Calculated properties

At the vdW-DF2 level, Mg2SrSb2 in No. 164 shows a volume of 32.4 Å³ per atom. Measurements on it find a volume of 29.96 Å³/atom (diffraction).
According to LDA, Ag2ZnGeS2Se2 in Fmm2 has a volume of 21.9 Å³ per atom.
According to WC, VCr3 in Immm has a volume of 11.6 Å³ per atom.
According to PBEsol, Sc4Sb3Se in No. 221 has a volume of 23.3 Å³ per atom.
According to GFN1-xTB (tight binding), cubic TiS2 in No. 227 (-0.75% (110) biaxial strain) has a volume of 18.6 Å³ per atom. In the lab, unstrained TiS2 (C2/m) shows a volume of 39.12 Å³/atom (diffraction).
According to optB88-vdW, cuprostibite (Cu2Sb) has a volume of 16.8 Å³ per atom. As measured, it has a volume of 16.28 Å³/atom (diffraction).
According to PBEsol, CuPdBa2P2 in No. 187 has a volume of 23.0 Å³ per atom.
At the r2SCAN+SOC level, SrPd2SiAs in I4mm shows a volume of 19.0 Å³ per atom.
At the r²SCAN level, ZnNaBN2 in No. 119 shows a volume of 14.1 Å³ per atom.
At the r2SCAN+rVV10 level, GeAs2Te4 in No. 166 (-1.2% uniaxial deformation along [1-100]) shows a volume of 27.6 Å³ per atom.
According to r²SCAN, Au3La4Ge in No. 25 has a volume of 27.8 Å³ per atom.
At the HSE03 level, Ir3Cu in Pmmm shows a volume of 13.5 Å³ per atom.